First-principles data

tetragonal Li2PdH4 (I4/mmm), ε_biax = -3% in the (001) plane by DFT (PBEsol) -> calculated electronic band gap 0.97 eV
trigonal BaAg2S2 (P-3m1), ε_biax = -3% in the (10-10) plane by HSE06@PBE -> calculated electronic band gap 2.00 eV
hexagonal KMo2AgC2 (P-6m2), uniaxial strain ∥ [0001]: -1.5% by DFT (PBE) -> calculated electronic band gap 0.00 eV
hexagonal zinc telluride (P63mc) by DFT-LDA -> calculated electronic band gap 1.12 eV; vs expt.: ZnTe (P63mc): band gap 2.3 eV (nanostructure, micro-photoluminescence of single nanowires at room temperature)
tetragonal digallium pentatelluride (I4/m) by HSE06@PBE -> calculated electronic band gap 1.48 eV; vs expt.: Ga2Te5 (I4/m): smallest direct gap 1.36 eV (film, optical absorption corrected for scattering)
orthorhombic In2ClI (Amm2), uniaxial strain ∥ [010]: -0.75% by HSE06@PBE -> calculated electronic band gap 1.42 eV
hexagonal TiNiSi (P-62m) by DFT (PBE) -> calculated electronic band gap 0.00 eV
trigonal HfSnS2Se2 (P3m1), uniaxial strain ∥ [11-20]: -0.75% by GW (G₀W₀@PBE) -> calculated electronic band gap 1.32 eV
tetragonal Cu2NCl (P-4m2) by r2SCAN+rVV10 -> calculated electronic band gap 0.00 eV
tetragonal Cs2Ge2Cl3Br3 (P-4m2), in the Cs2Sn2Cl3Br3 lattice by HSE06@PBE -> calculated electronic band gap 2.19 eV
trigonal Hf3V2Se10 (P-3m1), +3% biaxial (0001) strain at constant perpendicular cell length by PBE+D3(BJ) -> calculated electronic band gap 0.00 eV
Pb3ZrSn2O9 (Pmm2) by HSEsol -> calculated electronic band gap 3.09 eV
tetragonal K2TaBiO6 (P4/mmm) by HSE03 -> calculated electronic band gap 0.00 eV
hcp Ir (P63/mmc) by TPSS -> calculated electronic band gap 0.00 eV; vs expt.: Ir (fcc, Fm-3m): band gap 0 eV (a metal, no gap)
cubic gallium phosphide by hybrid DFT (HSE06) -> calculated electronic band gap 2.32 eV; vs expt.: band gap 2.27 eV (zincblende, 300 K, indirect)
monoclinic antimony tribromide (C2/m), uniaxial strain ∥ [100]: -0.8% by HSE06@PBE -> calculated electronic band gap 2.86 eV
orthorhombic InAl2PAs2 (Imm2), ε_biax = -1.2% in the (010) plane by GLLB-SC -> calculated electronic band gap 2.44 eV
zinc-blende ZnSe (F-43m), -1.2% uniaxial strain along [110] by DFT (PBE) -> calculated electronic band gap 1.14 eV; vs expt.: unstrained ZnSe (F-43m): band gap 2.7 eV (bulk)
WMoCuAl5 (P4/mmm), +2.25% shear strain between [110] and [001] by PW91 -> calculated electronic band gap 0.00 eV
YSc2InN4 (P2/m), +3.6% biaxial strain in the (001) plane by GW (G₀W₀@PBE) -> calculated electronic band gap 1.46 eV
trigonal HfSSe (P-3m1) by PBE0@PBE -> calculated electronic band gap 1.55 eV
tetragonal Ca2YCP (P4/mmm) by DFT-LDA -> calculated electronic band gap 0.00 eV
tetragonal CdSnO2 (I4mm) by hybrid DFT (HSE06) -> calculated electronic band gap 1.56 eV
alpha-cristobalite-type CO2 (P41212), at 9 GPa by HSE06@PBE -> calculated electronic band gap 9.05 eV